Computed values

Hg3PbTe4 (#38) by PBEsol -> volume 37 Å³/atom
Ag2BaSbSi (#107) by PBEsol -> volume 24 Å³/atom
Mn2P (#140) by MACE-MPA-0 (machine-learned potential) -> volume 11 Å³/atom; vs lab value: Mn2P (P-62m): volume 12.26 Å³/atom (diffraction)
Mo, uniaxial strain ∥ [001]: -1.2% by r²SCAN+rVV10 -> volume 15 Å³/atom; vs lab value: unstrained Mo (Im-3m): volume 15.59 Å³/atom (diffraction)
Al7P2Bi3Sb2 (#8) by r²SCAN -> volume 28 Å³/atom
MnPrRbS4 (#14) by PBE -> volume 27 Å³/atom
WSrBa2S6 (#12) by PBEsol -> volume 26 Å³/atom
B11 TiAg (P4/nmm), -1.6% uniaxial strain along [110] by HSE06 -> volume 17 Å³/atom; vs lab value: unstrained TiAg (P4/mmm): volume 17.17 Å³/atom (diffraction)
RuSi2 (#123) by OFR2 -> volume 14 Å³/atom
C8H28F6N2O4V2 (#2) by rVV10 -> volume 9 Å³/atom
ordered HfIrCoIn0.5Ga0.5 (#115), ordered, space group P-4m2, 67% unlike pairs by PBEsol -> volume 15 Å³/atom
ordered W0.75Mo0.25Mn2 (#156) by MACE-MPA-0 (machine-learned potential) -> volume 13 Å³/atom
CuPdRh6 (#12) by HSE06 -> volume 13 Å³/atom
CrB3 (#166) by PBEsol -> volume 7 Å³/atom
CrAs2 (Pnnm) by r²SCAN (remark: not the ground state) -> volume 18 Å³/atom
TcCs2FCl5 (#107) by PBEsol -> volume 28 Å³/atom
NiTaTiGe5 (#123) by PBEsol -> volume 15 Å³/atom
AlIn2Mn5 (#139) by rVV10 -> volume 15 Å³/atom
SnIn2N (#194) by PBEsol -> volume 20 Å³/atom
Sn2GeS6 (#148), at p = 2 GPa by rev-vdW-DF2 -> volume 21 Å³/atom
MnMg2Cl6 (#12), alternating spin-up and spin-down (010) planes by r²SCAN+rVV10 -> volume 22 Å³/atom
LaBi2O4I (P4/mmm) by PBEsol -> volume 19 Å³/atom; vs lab value: volume 19.32 Å³/atom (diffraction)
Zn4CoMn (#71) by PBEsol -> volume 13 Å³/atom
ordered Sn0.5Ge0.5Se0.125S0.125Te0.75 (#6), (001) plane strained biaxially by +2% by r²SCAN -> volume 29 Å³/atom